First-principles data

Task: estimate the r2SCAN+D3(BJ) result for VSeS [Pm] (spins ferromagnetic).
Answer: density of states within about 0.4 eV of the Fermi energy 0.392 states/eV per atom, spin polarization around the Fermi energy 4.62 % and largest local spin magnetic moment μ_spin 1.026 μB

Task: estimate the BLYP result for Mn1 Sn1 Te4 Tl2 [I-42m].
Answer: calculated band gap E_g 0.6 eV

Q: What does HSEsol give for Au2Ge3 [P63/mmc]?
A: The calculated band gap E_g is 0.0 eV.

Q: What does PET-MAD-S 1.6 (machine-learned potential) give for SbB4P5 [R3m]?
A: The atomic volume is 14 Å³/atom.

Q: What does mTASK give for Ca1 Se3 Sn2 [P-3m1]?
A: The median ħω of optical transitions is 4.037 eV.

Task: estimate the DFT (PBEsol) result for tetragonal SrCuO2 (-1.5% uniaxial strain parallel to [001]).
Answer: density of states within about 0.2 eV of the Fermi energy 0.182 states/eV per atom, mean carrier speed at the Fermi energy 6.645 10⁵ m/s, ΔE vs. the undeformed cell 1.695 meV per atom and σ (uniaxial, tension positive) -2.502 GPa

Q: What does DFT (PBEsol) give for Hf1 In1 Sc2 [P4/mmm] (remark: without LO-TO splitting)?
A: The highest optical phonon frequency at Γ is 202 cm-1.

Q: What does TM give for CrPd2Rh [P4/mmm]?
A: The magnetization M is 0.6 μB per atom.

Q: What does rVV10 give for C5H8BrIN2OSe [P-1]?
A: The atomic volume is 13 Å³/atom.

Task: estimate the evGW0@PBEsol result for Mo1 O8 V2 [Cmm2] (-0.75% uniaxial strain parallel to [100]).
Answer: calculated band gap E_g 2.5 eV

Task: estimate the evGW@r2SCAN result for Cd1 Cu2 S4 Si1 [C2].
Answer: calculated band gap E_g 2.3 eV
Experiment gives Cd1 Cu2 S4 Si1 (Pmn21) an optical gap of 2.52 eV (at an unstated temperature, by diffuse reflectance spectroscopy).

Task: estimate the DFT (PBEsol) result for NpS2 [P4/nmm].
Answer: ΔH_f -1.2 eV atom⁻¹

Q: What does DFT (PBEsol) give for Ga2 Lu6 N1 [Fm-3m]?
A: The B_0 is 75 GPa.

Q: What does PET-OMat-S (machine-learned potential) give for Au1 Fe2 N1 W1 [P4/mmm] (remark: not the ground state)?
A: The single-crystal elastic constant C44 is 60.77 GPa, the isotropic Poisson ratio (VRH) is 0.311, the isotropic aggregate V_P is 4.542 km/s, the S-wave velocity of the polycrystalline material is 2.378 km/s and the Debye temperature from elastic wave velocities is 340.1 K.

Task: estimate the PET-MAD-S 1.6 (machine-learned potential) result for In5P3Sb2 [Imm2].
Answer: atomic volume 29 Å³/atom

Q: What does rMS-RPBEl give for Ag8 Al3 Ga3 [Pm] (Pm chemical order, 67% hetero-pairs)?
A: The density of states within about 0.4 eV of the Fermi energy is 0.281 states/eV per atom.

Task: estimate the DFT (r2SCAN) result for Sc2 W1 [I4/mmm].
Answer: density 7.152 g/cm³, average nearest-neighbor distance 2.848 Å, lattice parameter a 3.241 Å, length of lattice vector c 12.10 Å and average distance from the Sc site to its 14 nearest neighbors 3.298 Å

Task: estimate the HSEsol result for As4 Re1 Rh3 [Pm] ((001) plane strained biaxially by +2%, remaining dimensions unchanged).
Answer: calculated band gap E_g 0.0 eV

Q: What does DFT (r2SCAN) give for Hg1 Sb1 Te2 [Amm2]?
A: The density of states within about 0.2 eV of the Fermi energy is 0.403 states/eV per atom and the mean carrier speed at the Fermi energy is 8.066 10⁵ m/s.

Q: What does DFT (r2SCAN) give for Al2 La1 Lu1 O6 [P4/mmm] (at a pressure of 12 GPa)?
A: The hole effective mass m_h* harmonically averaged over directions is 0.869 m0.

Task: estimate the OFR2 result for B19 MoIr [Pmma].
Answer: calculated band gap E_g 0.0 eV
In the lab, MoIr (Pmma) shows a band gap of 0 eV (a metal, no gap).

Q: What does WC give for Ga2 Mg1 Ti1 [P4/mmm] (remark: without LO-TO splitting)?
A: The highest optical phonon frequency at Γ is 325 cm-1.

Q: What does DFT (r2SCAN) give for Cd1 Mn2 Rh3 [P4/mmm]?
A: The magnetization M is 1.4 μB per atom.

Task: estimate the DFT (PBEsol) result for L12 TiRh3 ((110) plane strained biaxially by +2.4%).
Answer: mean carrier speed at the Fermi energy 3.830 10⁵ m/s, ΔE vs. the undeformed cell 24.89 meV per atom and avg. in-plane stress (+ = tension) 11.63 GPa